Benchmark for Mo3Se4 (R-3)

Lattice constant a. Calculations give 9.726 Å with DFT-r2SCAN. In the lab it is 9.54 Å, 9.545 Å (diffraction) and 9.567 Å (rhombohedral Chevrel phase).

Debye temperature. Calculations give 209 K with DFT-r2SCAN. Experiment gives 177 K (Chevrel phase, ceramic, calorimetric, nominal Mo6.3Se8 sample, heat pulse calorimetry).

Band gap. Calculations give 0.00 eV with PBEsol+DMFT, 0.00 eV with r2SCAN+rVV10, 0.00 eV with OFR2, 0.00 eV with WC, 0.00 eV with DFT-HSE06, 0.00 eV with DFT-PBEsol, 0.00 eV with DFT-r2SCAN and 0.00 eV with GFN1-xTB (tight binding). Measurements give 0 eV (Chevrel phase, a metal, no gap).